Simulation summary

formula & symmetry & case & theory & remark & result & lab value \\
\hline
Mg5Zn & R32 & neutral Mg vacancy (next to 10 Mg and 2 Zn), 48-atom cell & DFT-PBEsol & doubtful & density of electronic states g(E) within roughly 0.4 eV on either side of the Fermi level 0.347 states/eV per atom & - \\
pyrite-type SiN$_{2}$ & - & (110) slab, slab thickness = 4.7 Å & DFT-HSE06 & - & ⟨d$_{NN}$⟩ 1.567 angstrom; slab thickness between the outermost nuclei 4.658 angstrom; minimum nearest-neighbour distance 1.406 angstrom & - \\
InSc$_{2}$Se & R$\bar{3}$m & - & SevenNet-0 (machine-learned potential) & doubtful: it relaxed to a cell whose proportions differ from the given one's by over 8% & B$_{0}$ 75 GPa & - \\
Mn2As2Se5S3 & P1 & - & MACE-MPA-0 (machine-learned potential) & doubtful: it includes the strain energy of another functional's geometry & formation enthalpy -0.28 eV per atom & - \\
Ni$_{2}$Zr$_{2}$Sc & P4/mbm & (101) slab, slab thickness = 10.4 Å & vdW-DF3-opt2 & doubtful: it includes the strain energy of another functional's geometry & E$_{surf}$ 1.95 J m-2 & - \\
CaMg4La5 & P4/mmm & - & DFT-HSE06 & - & density of electronic states g(E) within roughly 0.2 eV on either side of the Fermi level 0.869 states/eV per atom & - \\
Ni$_{3}$PdGeSi & P3m1 & (11$\bar{2}$0) slab, slab thickness = 5.9 Å & AM05 & doubtful: it includes the strain energy of another functional's geometry & E$_{surf}$ 1.92 J m-2 & - \\
AlGa$_{2}$BN$_{4}$ & P$\bar{4}$2m & neutral point defect $\mathrm{V_{N}}$, calculated in a cell of 32 atoms & DFT-PBEsol & - & net μ$_{spin}$ per cell 1 μB; largest on-site spin moment 0.120 μB & - \\
Cu$_{2}$Pd$_{3}$ & P4/mmm & (001) slab, slab thickness = 9.0 Å & DFT-HSE06 & doubtful & density of electronic states g(E) within roughly 0.2 eV on either side of the Fermi level 0.359 states/eV per atom & - \\
Ta2Si & Pnma & neutral Si-on-Ta antisite (9-fold site), 24-atom cell, Si-rich & AM05 & doubtful: it includes the strain energy of another functional's geometry & formation energy 1.40 eV & - \\
ZnCu$_{3}$ & C2/m & - & DFT-r2SCAN & - & density of electronic states g(E) within roughly 0.4 eV on either side of the Fermi level 0.258 states/eV per atom & - \\
Na5Cl4Br & C2/m & (110) surface, 7.6 Å film & DFT-HSE06 & - & calculated band gap 5.52 eV & - \\
In$_{5}$S$_{7}$ & C2/m & - & PBEsol+D3(BJ) & - & density of electronic states g(E) within roughly 0.4 eV on either side of the Fermi level 0.150 states/eV per atom & - \\
ordered Sn$_{0.4375}$Ge$_{0.125}$Si$_{0.4375}$ & P2 & - & rev-vdW-DF2 & - & density of electronic states g(E) within roughly 0.4 eV on either side of the Fermi level 0.069 states/eV per atom & - \\
In4GaAlSb6 & Pmm2 & P substituting for Sb (site 1 of 6), 1 in 12 & DFT-r2SCAN & doubtful & energy of substitution 0.10 eV & - \\
B11 TiAu & P4/nmm & Ga substituting for Ti, 1 in 16 & DFT-r2SCAN & - & density of electronic states g(E) within roughly 0.4 eV on either side of the Fermi level 0.571 states/eV per atom & - \\
B1 NaH & - & - & DFT (LDA) & - & average volume per atom 12.9 Å^3/atom & volume = 14.53 Å³/atom (diffraction) \\
Ni8Al & I4/mmm & (001) surface, 3.5 Å film & EAM (force field) & - & E$_{surf}$ 2.08 J m-2 & - \\
La2AsSb & - & (110) film, about 9 Å thick ({100} on the underlying cubic axes) & DFT-HSE06 & - & work function 3.86 eV & - \\
SrO$_{6}$Cl$_{2}$ & Fdd2 & point defect $\mathrm{S_{Cl}}$, 1 of 8 replaced & DFT-PBEsol & - & energy of substitution -3.53 eV & - \\
AgMo$_{6}$ & Fmmm & (100) slab, slab thickness = 7.8 Å & HSE12s & - & density of electronic states g(E) within roughly 0.2 eV on either side of the Fermi level 0.742 states/eV per atom & - \\
CuCo$_{3}$ & Pmmn & - & EAM (force field) & - & Debye temperature derived from elastic moduli 404.2 K & - \\
RuHf$_{2}$Si$_{2}$ & C2/m & - & DFT-PBEsol & - & B$_{0}$ 182 GPa & - \\
MgBeSe2 & I-42d & (110) surface, 6.0 Å film & MS1 & doubtful: it includes the strain energy of another functional's geometry & E$_{surf}$ 0.50 J m-2 & - \\